First-principles data

[PBEsol] ordered In₀.₈Ga₀.₂Sb(100) slab (Imm2, #44), slab thickness = 6.8 Å: specific surface energy = 0.48 J/m2
[r2SCAN+rVV10] C (Fmmm, #69), substitutional nitrogen impurity, substituted fraction x = 1/48 (remark: doubtful): cell spin magnetic moment = 0.259 μB, maximum site-projected spin moment = 0.018 μB
[PBE] La2SSe2 (P-6m2), (11-20) surface, 9.3 Å film: specific surface energy = 0.46 J/m2
[PBE] Ni₂O₃(0001) slab (R3̄c, #167), slab thickness = 4.4 Å: electron affinity = 5.00 eV
[r2SCAN+rVV10] Rb₂SnBr₃Cl₃ (Fmm2, #42), neutral vacancy on the tin sublattice, 36-site supercell: computed largest gap near EF = 1.410 eV, computed energy gap between occupied and unoccupied states = 1.410 eV [experiment: undoped Rb2SnBr3Cl3 (alloy, Fm-3m): optical gap = 3.14 eV (diffuse reflectance)]
[PBE] HfN(101̄0) slab (P6₃/mmc, #194), slab thickness = 8.2 Å: E_vac − EF = 3.77 eV [experiment: HfN (Fm-3m): work function = 3.7 eV]
[r2SCAN] La₃Y₃TaNbO₁₄ (P1, #1): formation enthalpy = -3.72 eV atom⁻¹
[r2SCAN] ordered Sn₀.₅Ge₀.₅O₂ (Cmmm, #65): unit cell dimension a = 6.437 Å, b-axis lattice constant = 6.551 Å, lattice parameter c = 3.050 Å, ρ = 6.593 g/cc, average nearest-neighbor distance = 1.924 Å, average distance from Ge to its 6 nearest neighbors = 1.920 Å
[PBE] RuCuAl₄ (R3̄m, #166) (remark: doubtful: it includes the strain energy of another functional's geometry): formation enthalpy = -0.20 eV atom⁻¹
[PBEsol] LiFe₂ZnAs₂ (Pmma, #51): V/N = 13.9 Å^3/atom
[PBE] LuF₃(0001) slab (P3̄c1, #165), slab thickness = 3.4 Å: average nearest-neighbor distance = 2.260 Å, geometric slab thickness excluding atomic radii = 2.212 Å, minimum nearest-neighbour distance = 2.209 Å
[PET-OMat-S (machine-learned potential)] w-BN, neutral vacancy on the boron sublattice, 48-atom simulation cell, B-rich chemical potentials: defect formation enthalpy ΔHf = 8.10 eV
[vdW-DF] ScNbO4 (I41/a): formation enthalpy = -3.26 eV atom⁻¹
[PBEsol] reidite (ZrSiO4) (I41/a), (001) surface, 10.5 Å film: computed Eg = 4.13 eV [experiment: bulk ZrSiO4 (I41/amd): band gap = 7.1 eV (estimate from synchrotron-excited luminescence spectra)]
[PBE] BaAl₄ (Immm, #71), barium-site rubidium, biaxial ε∥ = -3% on (100), 20% Rb: electronic density of states near the Fermi level (within about 0.4 eV) = 0.291 states/eV per atom
[PBEsol] Ge₂N₂O(010) slab (Cmc2₁, #36), slab thickness = 11.7 Å: ionization potential = 6.55 eV
[PBE] Li₄NF(001) slab (I4₁/a, #88), slab thickness = 9.8 Å: computed Eg = 0.95 eV
[r2SCAN+rVV10] Mo₃S₄SeTe (Cm, #8), ultrathin sheet, 2 layers thick (remark: doubtful): electron affinity = 3.89 eV
[PBEsol] HfSiO₄ (F4̄3m, #216), silicon-site aluminum, substituted fraction x = 1/4: unit cell dimension a = 8.319 Å, average bond length at the dopant site (4 nearest neighbors) = 1.753 Å, lattice volume change on a per-atom basis = 2.658 %
[PBE] C54 TiSi2 (Fddd), neutral Si-on-Ti antisite, 36-atom cell: mean outward displacement of first-shell atoms from the defect site = 0.060 Å, largest displacement of a host atom = 0.110 Å
[r2SCAN] GeSb₂Se₄ (R3m, #160): computed Eg = 0.41 eV
[PBE] ordered Sn₀.₇₅Si₀.₂₅S₂ (C2, #5): average distance from Sn to its 4 nearest neighbors = 2.438 Å
[PBE] AlN(101̄0) slab, slab thickness = 13.5 Å (remark: doubtful: it includes the strain energy of another functional's geometry): specific surface energy = 2.17 J/m2
[r2SCAN] Mg2Hf3O8 (P63mc), Cu substituting for Mg (4-fold site), 1 in 4: unit cell dimension a = 6.306 Å, lattice parameter c = 9.205 Å, average bond length at the dopant site (4 nearest neighbors) = 2.038 Å, lattice volume change on a per-atom basis = -0.424 %